HSE06 run on geikielite (MgTiO3) (R-3), Cu substituting for Ti, 7.14% Cu finished: net μ_spin per cell = 1 μ_B
r2SCAN run on PtCs2F4Cl2(100) (I4/mmm, tetragonal), 3.5-Å-thick slab finished: electron affinity χ = 4.23 eV
rev-vdW-DF2 run on PtHf2Se4S2 (Cm, monoclinic) finished: heat of formation = -1.09 eV per atom
PBEsol run on Hf15Te10Br2 (Cm), middle pair (remark: doubtful) finished: E(pair) − E(isolated defects) = -0.016 eV
r2SCAN run on SnAgY(10-10) (P6_3mc, hexagonal), 12.1-Å-thick slab finished: surface energy σ = 1.37 J/m^2
r2SCAN run on Hf5Sb3 (Fmmm, orthorhombic), neutral Hf monovacancy (VHf) (11-fold site), 32-atom supercell, Hf-rich conditions finished: E_form = 2.11 eV
PBE0-1/3 run on TlMnAlF6 (P312) finished: calculated maximum gap around the Fermi energy = 7.132 eV, calculated gap between the highest occupied and lowest unoccupied levels = 7.132 eV, largest local magnetic moment (spin contribution) = 4.497 μ_B
HSE06 run on TiNiSi-type CoMnGe(001), 10.5-Å-thick slab finished: calculated VBM–CBM gap = 0.00 eV
PBEsol run on FeAsSe(010) (P2_1/c, monoclinic), 11.6-Å-thick slab finished: calculated VBM–CBM gap = 0.00 eV; vs measured: bulk FeAsSe (P21/c): band gap = 0.6 eV (Arrhenius slope of resistivity)
r2SCAN run on V2Se3 (C2/m, monoclinic) finished: density of electronic states g(E) within roughly 0.4 eV on either side of the Fermi level = 0.463 states/eV per atom
PET-OMat-S (machine-learned potential) run on VMnYSi2(100) (I-4m2, tetragonal), 3.8-Å-thick slab finished: surface energy σ = 1.81 J/m^2
HSE06 run on LiNbO3-type SnZnO3, substitutional Bi on the Zn site (BiZn), 1/8 substitution finished: substitution energy E_sub = 3.60 eV
r2SCAN run on ordered Sn0.75Si0.25O2 (C222, orthorhombic) finished: volume per atom = 12.2 Å^3/atom
HSE06+D3 run on Mg2SeI2 (R-3m, rhombohedral) finished: lattice parameter a = 4.003 Å, c = 30.76 Å, density = 4.451 g/cm3, mean nearest-neighbor separation = 2.815 Å, average interlayer distance d = 10.25 Å
HSE06 run on CdAg2SiSeTe3 (Cm, monoclinic) finished: electron effective mass m* = 0.12 m_e
MS0 run on GaIrFeHf(110) (F-43m, cubic), 4.3-Å-thick slab (remark: doubtful: it includes the strain energy of another functional's geometry) finished: surface energy σ = 2.06 J/m^2
r2SCAN run on Mo2W3Ge2Si8 (C2/m, monoclinic) finished: density of electronic states g(E) within roughly 0.4 eV on either side of the Fermi level = 0.111 states/eV per atom
r2SCAN run on BiAuPd4Mg2 (R-3m, rhombohedral) finished: density of electronic states g(E) within roughly 0.2 eV on either side of the Fermi level = 0.361 states/eV per atom
HSE03+SOC run on Y2Pt2Bi (P4/mbm), (100) surface, 3.9 Å film finished: density of electronic states g(E) within roughly 0.2 eV on either side of the Fermi level = 0.275 states/eV per atom
r2SCAN+D3(BJ)-ATM run on KGeVCl6 (P312, trigonal), neutral native Cl interstitial (Cl_i), 27-atom supercell finished: net μ_spin per cell = 5 μ_B, largest local magnetic moment (spin contribution) = 1.681 μ_B
r2SCAN run on Al8Rh(100) (I4/mmm, tetragonal), 8.4-Å-thick slab finished: mean nearest-neighbor separation = 2.674 Å, vertical distance between the film's topmost and bottommost nuclei = 6.840 Å, minimum nearest-neighbour distance = 2.627 Å
HSE06 run on ordered In0.8Al0.2Sb(100) (I-4m2, tetragonal), 9.1-Å-thick slab finished: calculated minimum direct energy gap = 1.302 eV
PBEsol run on Cu2B2S2TeSe (C2, monoclinic) (remark: doubtful) finished: mean high-frequency relative permittivity = 10.26, zero-frequency electronic refractive index (directional average) = 3.202
PET-MAD-S 1.6 (machine-learned potential) run on RuWTa2 (Fm-3m, cubic), neutral antisite Ru on the W sublattice (RuW), 32-atom supercell, elemental reference states finished: E_form = -0.75 eV